In experiments on MgGeO3 (ilmenite structure, R-3), the longitudinal speed of sound is 7.97 km/s (polycrystal) and the transverse speed of sound is 4.21 km/s (polycrystal). Within MACE-MPA-0+D3(BJ) (machine-learned potential), MgGeO3 [C2/m] is found to have a G_Hill of 72.16 GPa, an isotropic Young's modulus in the Voigt–Reuss–Hill (VRH) scheme of 182.6 GPa, a ν_H of 0.265, a longitudinal sound velocity v_l (polycrystalline) of 7.199 km s⁻¹, an isotropic aggregate V_S of 4.071 km s⁻¹ and a Debye temperature Θ_D from the average sound velocity of 605.1 K.
Experimentally, undoped Ba2ZrTiO6 (alloy, Pm-3m) has a band gap of 3.3 eV (diffuse reflectance). Within DFT (r2SCAN), N replacing O (next to 1 Ti) in Ba2ZrTiO6 [P4mm, #99] (1/24 substitution) is found to have a calculated largest energy gap near the Fermi level of 2.017 eV and a calculated energy gap between occupied and unoccupied states of 0.000 eV.